First-principles data

* cubic HgZnIn₄O₈ (#216): DFT (PBE) computed direct band gap 0.589 eV
* hexagonal WMoSe₄ (#187), under biaxial strain of +1.2% in the (0001) plane: r2SCANh computed direct band gap 1.808 eV [experiment: unstrained WMoSe4 (alloy, P63/mmc): smallest direct gap = 1.56 eV (optical absorption at room temperature)]
* hexagonal boron nitride: GW (G0W0@PBE) computed direct band gap 4.919 eV [experiment: BN (hexagonal layered, P63/mmc): smallest direct gap = 6.36 eV (film, 300 K, photocurrent excitation spectroscopy)]
* TiSiO4 (P63mc): LDA+U computed direct band gap 4.243 eV
* CuPt-ordered GaAlAs₂, -4.5% strain along the [0001] axis, no transverse cell relaxation: HSE06@PBE computed direct band gap 1.296 eV
* half-Heusler TiPtSn (#216): PBE0 computed direct band gap 2.834 eV
* gamma-lithium metaborate, -1.5% [001] uniaxial strain: HSE06@PBE computed direct band gap 9.311 eV [experiment: unstrained LiBO2 (P21/c): optical gap = 7.56 eV (vacuum-UV transmission cutoff)]
* orthorhombic CdZn₃Se₄ (#38): HSE06@PBE computed direct band gap 1.758 eV [experiment: CdZn3Se4 (alloy, F-43m): band gap = 2.46 eV (film, 15 K, photoluminescence)]
* Ga4Te2SeS, sheet: HSE06@PBE computed direct band gap 2.242 eV
* monoclinic MoSTe (#8), +1.5% [001] uniaxial strain: GW (G0W0@PBEsol) computed direct band gap 1.204 eV
* trigonal Al₆P₅As (#156): PBEsol+D3 computed direct band gap 2.122 eV
* bismuth trisulfide, 2D form: DFT (PBEsol) computed direct band gap 1.504 eV